DFT results

Compound  Symmetry  System  Theory  Atomic volume [Å3/atom]  expt.
tetragonal barium metatitanate  P4mm, #99  +1% uniaxial strain along [001]  PW91  13.4  unstrained BaTiO3 (P4mm): volume 12.81 Å³/atom (298 K, diffraction)